Computed values

Compound, Space group, System, Theory, Result, expt.
rock-salt lanthanum monosulfide, Fm-3m, -, DFT (LDA), single-crystal elastic constant C44 22.92 GPa; Poisson's ratio (Voigt–Reuss–Hill average) 0.299; longitudinal acoustic velocity (polycrystalline average) 5.129 km s⁻¹; polycrystalline transverse sound velocity 2.748 km s⁻¹; Debye temperature derived from elastic moduli 316.6 K, "Debye temperature = 276 K (calorimetric, low-temperature specific heat)"
NbHf2CN2, P-3m1, -, SevenNet-0 (machine-learned potential), single-crystal elastic constant C44 122.0 GPa; Poisson's ratio (Voigt–Reuss–Hill average) 0.357; longitudinal acoustic velocity (polycrystalline average) 6.123 km s⁻¹; polycrystalline transverse sound velocity 2.889 km s⁻¹; Debye temperature derived from elastic moduli 425.4 K, -
AlIn6Sb7, R3, -, SevenNet-l3i5 (machine-learned potential), single-crystal elastic constant C44 11.43 GPa, -
HfAlCSi, R3m, -, PET-OMat-S (machine-learned potential), single-crystal elastic constant C44 21.71 GPa; Poisson's ratio (Voigt–Reuss–Hill average) 0.344; longitudinal acoustic velocity (polycrystalline average) 5.440 km s⁻¹; polycrystalline transverse sound velocity 2.651 km s⁻¹; Debye temperature derived from elastic moduli 363.7 K, -
Hf3Sn3N8, R3, -, PET-OMat-S (machine-learned potential), single-crystal elastic constant C44 33.06 GPa; Poisson's ratio (Voigt–Reuss–Hill average) 0.368; longitudinal acoustic velocity (polycrystalline average) 4.793 km s⁻¹; polycrystalline transverse sound velocity 2.192 km s⁻¹; Debye temperature derived from elastic moduli 294.1 K, -
Fe4SeTe3, P-6m2, -, PET-OMat-S (machine-learned potential), single-crystal elastic constant C44 17.42 GPa; Poisson's ratio (Voigt–Reuss–Hill average) 0.207; longitudinal acoustic velocity (polycrystalline average) 2.786 km s⁻¹; polycrystalline transverse sound velocity 1.694 km s⁻¹; Debye temperature derived from elastic moduli 211.2 K, -
face-centered cubic titanium, -, -, DFT (LDA), single-crystal elastic constant C44 57.21 GPa; Poisson's ratio (Voigt–Reuss–Hill average) 0.365; longitudinal acoustic velocity (polycrystalline average) 5.859 km s⁻¹; polycrystalline transverse sound velocity 2.699 km s⁻¹; Debye temperature derived from elastic moduli 358.9 K, "Ti (P63/mmc): longitudinal speed of sound = 6260 m/s (293 K), transverse speed of sound = 3.1 km/s, Debye temperature = 430 K (approximate); Ti (hcp, P63/mmc): Poisson's ratio = 0.33"
SnZn2GeO6, R3, -, MACE-MPA-0 (machine-learned potential), single-crystal elastic constant C44 75.60 GPa; Poisson's ratio (Voigt–Reuss–Hill average) 0.305; longitudinal acoustic velocity (polycrystalline average) 6.766 km s⁻¹; polycrystalline transverse sound velocity 3.582 km s⁻¹; Debye temperature derived from elastic moduli 539.0 K, -
ZnCsCl3, R-3m, -, SevenNet-0 (machine-learned potential), single-crystal elastic constant C44 6.14 GPa; Poisson's ratio (Voigt–Reuss–Hill average) 0.334; longitudinal acoustic velocity (polycrystalline average) 2.946 km s⁻¹; polycrystalline transverse sound velocity 1.471 km s⁻¹; Debye temperature derived from elastic moduli 161.7 K, -
Bi2Co3Cr3, P-6m2, -, MACE-MPA-0 (machine-learned potential), single-crystal elastic constant C44 26.73 GPa, -
FePd, R-3m, -, SevenNet-0 (machine-learned potential), single-crystal elastic constant C44 45.69 GPa; Poisson's ratio (Voigt–Reuss–Hill average) 0.303; longitudinal acoustic velocity (polycrystalline average) 4.236 km s⁻¹; polycrystalline transverse sound velocity 2.253 km s⁻¹; Debye temperature derived from elastic moduli 312.4 K, -
TiNbHfN3, P3m1, -, PET-OMat-S (machine-learned potential), single-crystal elastic constant C44 173.7 GPa; Poisson's ratio (Voigt–Reuss–Hill average) 0.293; longitudinal acoustic velocity (polycrystalline average) 6.842 km s⁻¹; polycrystalline transverse sound velocity 3.700 km s⁻¹; Debye temperature derived from elastic moduli 556.1 K, -
GaBaGeH, P3m1, on the lattice of SrGaGeH, DFT-PBEsol, single-crystal elastic constant C44 58.73 GPa; Poisson's ratio (Voigt–Reuss–Hill average) 0.226; longitudinal acoustic velocity (polycrystalline average) 4.711 km s⁻¹; polycrystalline transverse sound velocity 2.804 km s⁻¹; Debye temperature derived from elastic moduli 347.8 K, -
fcc thorium, -, started as fcc, DFT-PBEsol, single-crystal elastic constant C44 63.35 GPa; Poisson's ratio (Voigt–Reuss–Hill average) 0.215; longitudinal acoustic velocity (polycrystalline average) 3.014 km s⁻¹; polycrystalline transverse sound velocity 1.817 km s⁻¹; Debye temperature derived from elastic moduli 191.4 K, "C44 = 47.8 GPa (single crystal, 298 K, adiabatic), Poisson's ratio = 0.27 (polycrystal, 295 K), longitudinal speed of sound = 2.828 km/s (298 K, quasi-isotropic), transverse speed of sound = 1.56 km/s (polycrystal, 293 K), Debye temperature = 163 K (0 K, from elastic constants)"
Sn5C3Ge2, P3m1, -, PET-MAD-S 1.6 (machine-learned potential), single-crystal elastic constant C44 14.14 GPa; Poisson's ratio (Voigt–Reuss–Hill average) 0.293; longitudinal acoustic velocity (polycrystalline average) 3.495 km s⁻¹; polycrystalline transverse sound velocity 1.892 km s⁻¹; Debye temperature derived from elastic moduli 227.9 K, -
Zr2SiN3, P-3m1, -, DFT-PBEsol, single-crystal elastic constant C44 160.3 GPa; Poisson's ratio (Voigt–Reuss–Hill average) 0.278; longitudinal acoustic velocity (polycrystalline average) 7.842 km s⁻¹; polycrystalline transverse sound velocity 4.349 km s⁻¹; Debye temperature derived from elastic moduli 660.3 K, -